C6N12O16 [P21/c] (at 2 GPa) was studied in r²SCAN+D3(BJ), where its volume per atom equals 11 A^3/atom. In experiments on C6N12O16 (P21/c) at ambient pressure, the volume is 12.14 Å³/atom (298 K, diffraction).
hexagonal CoHgS₂ [P6₃/mmc, hexagonal] was studied in r²SCAN, where its average DOS within approximately ±0.2 eV of the Fermi level equals 0.555 states/eV per atom.